1. PbMg2O4 (R3m, rhombohedral): HSE calculated band gap Eg 1.6 eV
2. Sr2YSnN3 (P2_1/m, monoclinic): r²SCAN average volume per atom 19 Å3/atom
3. TiGeRuO6 (Pmn21): r²SCAN maximum local magnetic moment 1.06 μB, μ0M 0.00 T, energy change from FM to the most stable non-FM ordering -70 meV per magnetic atom
4. Ti6Cr6Ge5Sb (P-62m, hexagonal): r²SCAN maximum local magnetic moment 2.54 μB, μ0M 0.45 T, unsigned degree of spin polarisation at EF 14 %, energy change from FM to the most stable non-FM ordering 137 meV per magnetic atom
5. NbCr2C2 (P6_3/mmc, hexagonal): r²SCAN net spin moment 0.0 μB per atom
6. ZrIBr (R3m): r2SCAN+D4 average volume per atom 28 Å3/atom
7. SrMgZnP2 (P3m1, trigonal): LAK theoretical density 3.58 g/cm^3, formation energy ΔEcp relative to the most competing phases -3 meV atom⁻¹
8. Zr3O (P6/mmm, hexagonal): GGA-PBEsol net spin moment 0.0 μB per atom
9. MnGeO3 ilmenite: r2SCAN+U K0 184 GPa
10. FeRu2Pd (P-6m2, hexagonal): r²SCAN net spin moment 0.0 μB per atom
11. CrSiTeO7 (P-1, triclinic): r2SCAN+rVV10 (remark: the magnetic order is undecided) maximum local magnetic moment 1.94 μB, μ0M 0.21 T, unsigned degree of spin polarisation at EF 100 %, energy change from FM to the most stable non-FM ordering 0.0 meV per magnetic atom
12. Ru3P4 (P-1, triclinic): r2SCAN+rVV10 net spin moment 0.0 μB per atom
13. Sr8V6O19 (C2): r2SCAN+U net spin moment 0.0 μB per atom
14. V8WGe (I4_1/a, tetragonal): r²SCAN average volume per atom 14 Å3/atom
15. VAs2O6 (P-31m, trigonal), start: HSE06: spin-polarised G0W0@HSE06 height of the lowest empty d state above the conduction band bottom from one-shot GW on top of HSE06 3.16 eV
16. V3Zn (Pm-3n, cubic): r²SCAN net spin moment 0.0 μB per atom
17. Ba3MgTe4 (Pnma): r²SCAN formation enthalpy -1.8 eV per atom
18. Ca3TiOS4 (Pnnm): r²SCAN formation enthalpy -2.3 eV per atom
19. arsenolite (As4O6): HSE06+D3 calculated band gap Eg 5.4 eV; vs lab value: band gap = 4.0 eV (senarmontite type)
20. Mg2SiO4 (P-3m1): r²SCAN K0 125 GPa; vs lab value: Mg2SiO4 (forsterite (olivine), Pnma): bulk modulus = 129.5 GPa (single crystal, 298 K, adiabatic)
21. AgTiNbO5 (P2_1/c, monoclinic): r²SCAN calculated band gap Eg 2.6 eV
22. MnTcO3 (R3c, rhombohedral): the RPA on the spins' coupling (on r2SCAN+U's orbitals) RPA energy gain of ferromagnetic over antiparallel alignment -148 meV per magnetic atom
23. Lu3Co4Tl3 (Cmmm): r²SCAN theoretical density 11.68 g/cm^3, formation energy ΔEcp relative to the most competing phases 43 meV atom⁻¹, cohesive energy (E_coh) 3.96 eV per atom, electronic density of states at the Fermi level N(EF) 0.64 per eV per atom
24. CuAuGeSe3 (Cc, monoclinic): r2SCAN+rVV10 average volume per atom 23 Å3/atom
25. calcite-type SrCO3 (R-3c): HSE calculated minimum direct band gap 6.69 eV, calculated band gap in the presence of spin-orbit coupling 6.56 eV
26. TbInSiO5 (P2_1/c, monoclinic): r2SCAN+rVV10 theoretical density 6.64 g/cm^3, formation energy ΔEcp relative to the most competing phases 18 meV atom⁻¹
27. antiperovskite Fe3ZnN: revTPSS (remark: the magnetic order is undecided) maximum local magnetic moment 1.90 μB, μ0M 1.33 T, unsigned degree of spin polarisation at EF 50 %, energy change from FM to the most stable non-FM ordering 4 meV per magnetic atom; vs lab value: saturation moment per atom = 0.9576 μB (5 K, magnetometry)
28. Ag2Zn (I4/mmm), no spin: r2SCAN+rVV10 formation enthalpy 0.0 eV per atom
29. Mg2ScV3N6 (C2/m): r²SCAN formation enthalpy -1.4 eV per atom
30. SnPO3Cl3 (P-1, triclinic): HSE calculated minimum direct band gap 4.78 eV
31. AuZn2Bi (P4/mmm, tetragonal): r2SCAN+rVV10 formation enthalpy -0.1 eV per atom
32. In2RuO6 (Pbcn, orthorhombic): r²SCAN formation enthalpy -1.4 eV per atom